r²SCAN gives monoclinic ordered In0.625Al0.375N in Pm, #6 a lattice constant a of 5.403 Å, a lattice constant b of 6.735 Å and a lattice constant c of 5.898 Å.
r²SCAN gives W on the vanadium site (site 4 of 4) in cubic V15Rh in Pm-3m, #221 (1 in 30) a lattice constant a of 5.970 Å, a mean distance from the doped site to its 8 nearest neighbours of 2.607 Å and a change in volume per atom of 0.639 %.
HSE predicts that tetragonal ordered AlAs0.8P0.2 in I-4, #82 has a lattice constant a of 8.907 Å, a lattice constant c of 5.634 Å, a density of 3.459 g/cm³, a mean distance to the nearest neighbour of 2.416 Å and a mean distance from P to its 4 nearest neighbours of 2.381 Å.
GGA-PBEsol predicts that a (100) film of VZnGa2 (about 9 Å thick) has a lattice constant a of 3.627 Å, a lattice constant b of 8.541 Å, a mean distance to the nearest neighbour of 2.569 Å and a height between the outermost atoms of 7.577 Å.
r²SCAN predicts that S substituting for N in Ti3TaN in Pm-3m (1 in 8) has a lattice constant a of 4.201 Å, a mean distance from the doped site to its 6 nearest neighbours of 2.247 Å and a change in volume per atom of 2.769 %.
r²SCAN predicts that Ni2Cu13 in P-1 has a lattice constant a of 4.346 Å, a lattice constant b of 5.639 Å, a lattice constant c of 7.542 Å, a density of 9.271 g/cm³, a mean distance to the nearest neighbour of 2.495 Å and a shortest distance between two atoms of 2.477 Å.
r²SCAN gives tetragonal Rh4Cu in I4/m, #87 a lattice constant a of 5.959 Å, a lattice constant c of 3.760 Å, a density of 11.82 g/cm³, a mean distance to the nearest neighbour of 2.648 Å and a shortest distance between two atoms of 2.647 Å.
GGA-PBEsol gives trigonal Pt2PdF9 in P321, #150 a lattice constant a of 5.321 Å and a lattice constant c of 7.285 Å.
r²SCAN gives S on the O site (site 1 of 2) in monoclinic K2Zn3O4 in C2/c, #15 (1 in 16) a lattice constant a of 15.18 Å, a lattice constant b of 6.408 Å, a lattice constant c of 5.740 Å, a mean distance from the doped site to its 3 nearest neighbours of 2.337 Å and a change in volume per atom of 4.429 %.
r²SCAN predicts that Se on the Si site in trigonal Mg2SiO4 (magnesium orthosilicate) in P-3m1, #164 (1 in 6) has a lattice constant a of 5.954 Å, a lattice constant c of 4.837 Å, a mean distance from the doped site to its 4 nearest neighbours of 1.872 Å and a change in volume per atom of 2.234 %.
r2SCAN+rVV10 gives N on the Se site (next to 3 Pt) in monoclinic SnPt2S2Se4 in C2/m, #12 (1 in 12) a lattice constant a of 12.92 Å, a lattice constant b of 3.677 Å, a lattice constant c of 8.358 Å, a mean distance from the doped site to its 3 nearest neighbours of 2.125 Å and a change in volume per atom of -2.565 %.
r²SCAN predicts that Ge on the Sb site in hexagonal NaBeSb in P6_3/mmc, #194 (1 in 8) has a lattice constant a of 4.126 Å, a lattice constant c of 9.227 Å, a mean distance from the doped site to its 3 nearest neighbours of 2.261 Å and a change in volume per atom of -2.103 %.
r²SCAN predicts that Br on the Te site in tetragonal ordered Cs1.5Rb0.5Te in P-4m2, #115 (1 in 8) has a lattice constant a of 6.284 Å, a lattice constant c of 8.871 Å, a mean distance from the doped site to its 8 nearest neighbours of 3.923 Å and a change in volume per atom of 0.430 %.
r2SCAN+rVV10 predicts that Te on the Br site (site 1 of 2) in monoclinic Tl2ReBr6 in C2/m, #12 (1 in 24) (remark: not the ground state) has a lattice constant a of 12.49 Å, a lattice constant b of 7.210 Å, a lattice constant c of 6.079 Å, a mean distance from the doped site to its nearest neighbour of 2.540 Å and a change in volume per atom of 0.108 %.
r²SCAN predicts that orthorhombic TiNbO4 in Pmma, #51 has a lattice constant a of 3.910 Å, a lattice constant b of 6.252 Å and a lattice constant c of 8.936 Å.
GGA-PBEsol predicts that Co4ZnGa3 in P4/mmm has a lattice constant a of 2.837 Å, a lattice constant c of 11.33 Å, a density of 9.293 g/cm³, a mean distance to the nearest neighbour of 2.438 Å and a shortest distance between two atoms of 2.418 Å.
r2SCAN+D3(BJ) predicts that hexagonal NbMo3S4Se4 in P-6m2, #187 has a lattice constant a of 3.271 Å and a lattice constant c of 25.18 Å.
r²SCAN gives S on the Te site (site 1 of 3) in triclinic Cd3HgSeTe3 in P1, #1 (1 in 12) a lattice constant a of 4.545 Å, a lattice constant b of 7.847 Å, a lattice constant c of 7.857 Å, a mean distance from the doped site to its 4 nearest neighbours of 2.577 Å and a change in volume per atom of -2.048 %.
r²SCAN predicts that As on the Se site in tetragonal Cd4SSeTe2 in I-42m, #121 (1 in 4) has a lattice constant a of 6.328 Å, a lattice constant c of 12.37 Å, a mean distance from the doped site to its 4 nearest neighbours of 2.644 Å and a change in volume per atom of -0.117 %.
r²SCAN gives Ga on the Zn site in tetragonal Sr4Zn in I4/mmm, #139 (1 in 5) a lattice constant a of 4.034 Å, a lattice constant c of 27.42 Å, a mean distance from the doped site to its 8 nearest neighbours of 3.379 Å and a change in volume per atom of -0.045 %.
r²SCAN gives Al on the Ni site in orthorhombic NiSi (nickel monosilicide) in Pmmn, #59 (1 in 16) (remark: doubtful: the k-mesh, or the interpolation on it, may be too coarse) a lattice constant a of 2.950 Å and a lattice constant b of 3.326 Å.
r²SCAN gives Si on the Sn site in orthorhombic BaAu2AlSn in Cmme, #67 (1 in 6) a lattice constant a of 6.722 Å, a lattice constant b of 6.765 Å, a lattice constant c of 10.59 Å, a mean distance from the doped site to its 4 nearest neighbours of 2.679 Å and a change in volume per atom of -1.607 %.
r²SCAN gives cubic KBaTa2O6 in Fm-3m, #225 a lattice constant a of 8.084 Å.
HSE predicts that Pb on the Al site (site 3 of 3) in orthorhombic Al4CO4 (aluminum tetraoxycarbide) in Cmc2_1, #36 (6.25% Pb) has a lattice constant a of 5.798 Å, a lattice constant b of 8.587 Å, a lattice constant c of 9.197 Å, a mean distance from the doped site to its 4 nearest neighbours of 2.259 Å and a change in volume per atom of 2.613 %.
r²SCAN predicts that hexagonal Sc3GeN2 in P6_3/mmc, #194 has a lattice constant a of 3.221 Å and a lattice constant c of 18.67 Å.
r²SCAN predicts that trigonal ordered Hf0.25Zr0.75Zn2 in P3m1, #156 has a lattice constant a of 5.214 Å and a lattice constant c of 8.349 Å.
r²SCAN predicts that Cl on the Te site in tetragonal ScSbTe in I4/mmm, #139 (1 in 10) has a lattice constant a of 4.181 Å, a lattice constant c of 17.58 Å, a mean distance from the doped site to its 5 nearest neighbours of 3.132 Å and a change in volume per atom of -0.684 %.
r2SCAN+D3(BJ) predicts that P on the S site (site 2 of 3) in trigonal TaSnS3Se in P3m1, #156 (1 in 12) has a lattice constant a of 3.551 Å, a lattice constant c of 11.85 Å, a mean distance from the doped site to its 3 nearest neighbours of 2.530 Å and a change in volume per atom of -1.026 %.
GGA-PBEsol gives rhombohedral MnCo3 in R-3m, #166 (remark: doubtful) a lattice constant a of 4.896 Å, a lattice constant c of 17.77 Å, a density of 9.386 g/cm³, a mean distance to the nearest neighbour of 2.417 Å and a shortest distance between two atoms of 2.411 Å.
r²SCAN predicts that tetragonal La4PdAg3 in P4/mmm, #123 has a lattice constant a of 3.778 Å, a lattice constant c of 15.14 Å, a density of 7.576 g/cm³, a mean distance to the nearest neighbour of 3.248 Å and a shortest distance between two atoms of 3.188 Å.
r²SCAN predicts that Sn on the Sb site (site 3 of 3) in orthorhombic In2Ga2PSb3 in Pmm2, #25 (1 in 12) has a lattice constant a of 4.309 Å, a lattice constant b of 4.372 Å, a lattice constant c of 12.52 Å, a mean distance from the doped site to its 4 nearest neighbours of 2.685 Å and a change in volume per atom of -0.106 %.
Experimentally, LaScO3 (Pnma) has a = 5.791, b = 8.095, c = 5.68 Å (diffraction, on the paper's own axes). HSE predicts that orthorhombic perovskite lanthanum scandate has a lattice constant a of 5.791 Å, a lattice constant b of 8.085 Å and a lattice constant c of 5.660 Å.